formula	space group	system	functional	remark	heat of formation [eV per atom]	experimental value
CaInSn$_4$	Immm	-	r²SCAN	-	-0.21	-
Y3Ni2Hg3	P-62m	-	GGA-PBEsol	-	-0.53	-
K2SrZn2Se3S	P1	P1 order with 44% unlike pairs	GGA-PBEsol	doubtful: it relaxed to a cell whose proportions differ from the given one's by over 8%	-1.18	-
In3NbO7	C2221	-	GGA-PBEsol	-	-1.94	-
CdHfF$_6$	P4/mmm	-	GGA-PBEsol	-	-2.92	-
Ru$_4$NiCu$_3$Al$_8$	Amm2	-	WC	doubtful: it includes the strain energy of another functional's geometry	-0.54	-
C15 ZrMn$_2$	Fd-3m	-	PET-OMat-S (machine-learned potential)	-	-0.24	ZrMn2 (P63/mmc): formation enthalpy -66.6 kJ/mol (high-temperature drop calorimetry)
WTa$_2$Si$_2$C$_5$	R3m	-	PET-OMAD-S (machine-learned potential)	-	0.16	-
Y$_2$CoNi	P4/mmm	-	DFT-LDA	-	-0.27	-
Mg$_3$TaAu$_4$	P4/mmm	-	OFR2	-	-0.40	-
C2H4FNS	P-1	-	SevenNet-0+D3(BJ) (machine-learned potential)	-	-0.43	-
MnPt$_4$Zn	P4/mmm	-	GGA-PBEsol	not the ground state	-0.30	-
CoPS	Pca2$_1$	-	RPA@r2SCAN	-	-0.63	-
Ca$_2$Au$_5$Al$_2$	P4/mmm	-	r²SCAN	-	-0.63	-
Sc$_2$Ti$_2$CdSb	I4mm	-	r²SCAN	-	-0.43	-
C$_8$H$_8$BrNO$_2$	P2$_1$	-	rVV10	-	-0.31	-